PBEsol+D3 run on rhombohedral CCa2O6Si (R32) finished: E_form = -2.60 eV/atom
DFT-LDA run on rhombohedral Sb2Te3 (R-3m), 2D slab, 1-layer-thick film finished: electron affinity = 4.44 eV
PBE+D3 run on demicheleite-(Br) (BiBrS) (Pnma), Br-site Te, 12.5% Te doping finished: calculated largest eigenvalue gap in the neighborhood of the Fermi level = 0.951 eV, calculated energy separation between the highest filled and lowest empty states = 0.198 eV; vs experiment: undoped BiBrS (SbSI type, Pnma): band gap = 1.88 eV
r2SCAN+D3(BJ)-ATM run on monoclinic ordered Ga0.5Al0.5N (Cm), neutral Ga self-interstitial, 48 atoms per supercell finished: total magnetic moment per cell = 1 μB, maximum atom-resolved spin moment = 0.073 μB
MACE-MPA-0 (machine-learned potential) run on cubic AlMoRu2 (Fm-3m), Al-site Si, site fraction 1/8 finished: substitution energy = 0.66 eV
DFT-LDA run on orthorhombic NiSiTi (Pnma), (100) slab, 6.2 Å thick film (remark: doubtful: it includes the strain energy of another functional's geometry) finished: surface energy per unit area = 3.12 J m⁻²
DFT (PBE) run on KMo2AgC2 (P-6m2), neutral Mo vacancy, 24-atom cell finished: DOS within ~0.4 eV of EF = 0.584 states/eV per atom
DFT (PBE) run on alpha-cristobalite-like CO2 (P41212), (100) surface, 8.2 Å film finished: surface energy per unit area = -0.68 J m⁻²
PBE+D3(BJ) run on β-GaS (P63/mmc), 2D slab, thickness of 4 layers finished: calculated band gap Eg = 1.73 eV; vs experiment: GaS (hexagonal layered, P63/mmc): optical gap = 3.02 eV (few layers, film, 2 layers, UV-visible absorption spectroscopy)
HSE06@PBE run on cubic K2SiF6 (Fm-3m), (110) surface, 11.4 Å film finished: IP = 10.11 eV
DFT (PBE) run on GaIn3Sb3As (Aem2) (remark: doubtful: it includes the strain energy of another functional's geometry) finished: ΔH_mix relative to GaIn3As4 (Pmm2) and GaIn3Sb4 (Pmm2) = 9.387 meV per atom
DFT (PBE) run on MnP-type PtSi, (010) slab, 3.6 Å thick film finished: workfunction = 5.03 eV; vs experiment: PtSi (Pnma): work function = 4.97 eV
DFT (PBEsol) run on zinc-blende GaN (F-43m) finished: polycrystalline longitudinal sound velocity = 7.344 km s⁻¹, polycrystalline shear wave velocity = 4.170 km s⁻¹, ΘD (elastic) = 614.0 K; vs experiment: GaN (P63mc): longitudinal speed of sound = 7.799 km/s (single crystal, average of measured single-crystal elastic constants), transverse speed of sound = 4.44 km/s (from the single-crystal elastic constants); GaN (wurtzite, P63mc): Debye temperature = 600 K
DFT (PBEsol) run on orthorhombic IrO4Pt (Cmmm), O-site Cl (next to 1 Ir and 2 Pt), site fraction 1/16 finished: substitution energy = 2.97 eV
SCAN run on epsilon-FeSi (P213), (001) surface, 8.9 Å film (remark: doubtful: it includes the strain energy of another functional's geometry) finished: surface energy per unit area = 2.85 J m⁻²
r2SCAN+D3(BJ) run on SiP2 (Pbam), sheet, 2 layers finished: electron affinity = 4.16 eV
DFT (r2SCAN) run on orthorhombic Al5As6Ga (Pmm2), As-site Sn (site 2 of 4), site fraction 1/12 finished: calculated largest eigenvalue gap in the neighborhood of the Fermi level = 0.801 eV, calculated energy separation between the highest filled and lowest empty states = 0.000 eV
DFT (PBEsol) run on rhombohedral CPTiW (R3m), (11-20) slab, 7.8 Å thick film finished: surface energy per unit area = 2.39 J m⁻²
PBE+D3(BJ) run on InGa3Se4 (P3m1), Zn substituting for In, 1 in 4 finished: cell parameter a = 3.837 angstrom, c lattice constant = 15.81 angstrom, ⟨d⟩ from the doped site to its 4 NNs = 2.448 angstrom, change in average atomic volume = -1.983 %
DFT (PBEsol) run on hexagonal AgLa3S7Si (P63), neutral La self-interstitial, 24-atom cell, μi = μi(pure element) finished: E_form = 1.09 eV
GFN1-xTB (tight binding) run on Mo2WS5Se (P3m1), V substituting for W, 1 in 4 finished: calculated largest eigenvalue gap in the neighborhood of the Fermi level = 0.527 eV, calculated energy separation between the highest filled and lowest empty states = 0.000 eV
DFT (r2SCAN) run on triclinic Mo2N6WZr3 (P1), neutral antisite Mo on the Zr sublattice (site 2 of 3), 36 atoms per supercell finished: avg. 1NN radial relaxation around the defect (+ outward, − inward) = -0.026 angstrom, maximum change in position of a host atom = 0.082 angstrom
optB88-vdW run on orthorhombic InNiPdSb (Pmn21), (100) slab, 5.5 Å thick film finished: DOS within ~0.2 eV of EF = 0.573 states/eV per atom
PBE+D3 run on gamma-InSe (R3m), 2D slab, thickness of 2 layers finished: energy of cleavage = 0.30 J m⁻²
PET-MAD-S 1.6 (machine-learned potential) run on tetragonal Al2As2InP (I-4m2) finished: polycrystalline shear modulus in the Voigt-Reuss-Hill approximation = 37.21 GPa, Young's modulus (Voigt–Reuss–Hill average) = 94.16 GPa, C11 = 123.5 GPa, C12 = 27.31 GPa, C13 = 49.96 GPa, C33 = 99.80 GPa
rSCAN run on 2H-Te2W, 2D slab, 1-layer-thick film finished: IP = 4.86 eV
HSEsol run on 3R-MoSSe (R3m), 2D slab, thickness of 3 layers finished: calculated band gap Eg = 0.90 eV; vs experiment: MoSSe (P3m1): optical gap = 1.68 eV (film, 1 layer, photoluminescence)
DFT-LDA run on tetragonal AsOYZn (P4/nmm), (100) slab, 7.9 Å thick film finished: electron affinity = 2.55 eV
DFT (r2SCAN) run on monoclinic CGeSi2 (Cm), C-site N (site 1 of 2), 25% N doping finished: DOS within ~0.4 eV of EF = 0.142 states/eV per atom
DFT (PBEsol) run on cubic GaLi2Rh (F-43m), (110) slab, 6.3 Å thick film finished: avg. NN distance rNN = 2.501 angstrom, slab thickness between the outermost nuclei = 5.252 angstrom, separation of the closest pair of atoms = 2.416 angstrom
DFT (PBEsol) run on orthorhombic NiSi (Pmmn), (110) slab, 11.0 Å thick film finished: surface energy per unit area = 1.14 J m⁻²
DFT (PBEsol) run on monoclinic ordered Mg0.5Zn0.5GeO3 (Cm) finished: ΔH_mix relative to MgGeO3 (C2/m) and ZnGeO3 (C2/m) = 0.233 meV per atom